Benchmark for C12H6N4 (C2/c)

### Volume
| source | value | notes |
|---|---|---|
| r2SCAN+rVV10 | 10.59 Å³/atom | calculated |
| experiment | 11.37 Å³/atom | 293 K, diffraction |